First-principles data

Q: What does DFT-HSE06 give for AlN (space group F-43m, cubic) (-0.8% biaxial strain in the (001) plane)?
A: The calculated smallest direct gap is 5.543 eV.
Measurements on AlN (F-43m) find a smallest direct gap of 5.93 eV (film, spectroscopic ellipsometry).

Task: estimate the DFT-PBEsol result for rock-salt InN.
Answer: density of states within about 0.2 eV of the Fermi level 0.022 states/eV per atom

Task: estimate the DFT-PBE result for ordered WNbSe3.5Te0.5 (space group Pm, monoclinic) (-1.5% biaxial strain in the (001) plane).
Answer: calculated band gap 0.00 eV

Q: What does PW91 give for ZrSnPtSe6 (space group R3) (remark: doubtful: it includes the strain energy of another functional's geometry)?
A: The formation energy is -0.63 eV per atom.

Q: What does optB88-vdW give for Ti5Ga4 (space group P63/mcm) (+3% uniaxial strain along [0001])?
A: The density of states within about 0.4 eV of the Fermi level is 1.117 states/eV per atom.

Q: What does optB88-vdW give for HfTe2 (space group P-3m1)?
A: The density of states within about 0.2 eV of the Fermi level is 0.191 states/eV per atom and the mean Fermi velocity is 3.792 10⁵ m/s.

Task: estimate the DFT-PBEsol result for IrTa3Si4 (space group Pm, monoclinic).
Answer: volume 14.9 Å³ per atom

Task: estimate the DFT-PBE result for GaAs.
Answer: density 5.059 g/cm³, mean distance to the nearest neighbour 2.489 Å, lattice constant a 5.748 Å and mean distance from the As site to its 4 nearest neighbours 2.489 Å
When it is measured, the density is 5.32 g/cm³ (zincblende, 300 K) and a = 5.653 Å (cubic).

Q: What does DFT-PBE give for Ti4C3 (space group R-3m, rhombohedral)?
A: The density of states within about 0.2 eV of the Fermi level is 0.777 states/eV per atom.

Q: What does DFT (LDA) give for ordered HfSn0.5Si0.5O4 (space group I-4m2, tetragonal)?
A: The electron effective mass is 0.55 electron masses.

Task: estimate the PET-OMat-S (machine-learned potential) result for Rb2Te (space group Fm-3m, cubic) (on the lattice of K2Te).
Answer: longitudinal speed of sound in a polycrystal 2.761 km/s, transverse speed of sound in a polycrystal 1.265 km/s and elastic Debye temperature 118.0 K

Task: estimate the DFT-r2SCAN result for HfSrB4C4 (space group P4/m, tetragonal).
Answer: density of states within about 0.2 eV of the Fermi level 0.083 states/eV per atom

Q: What does DFT-PBE give for Ba2ZrTiO6 (space group P4/mmm) (+2% biaxial strain in the (001) plane)?
A: The strain normal to the (001) plane is -1.199 %.

Task: estimate the optB88-vdW result for MgSnS2 (space group P4/nmm) (at 6 GPa).
Answer: calculated band gap 0.34 eV

Task: estimate the DFT-PBE result for Li2TaNbO6 (space group R-3) (at 6 GPa).
Answer: hole mass (harmonic mean over directions) 1.616 m_e

Task: estimate the DFT-PBE result for SnSi4C5 (space group I-4m2) (at 5 GPa).
Answer: volume 11.3 Å³ per atom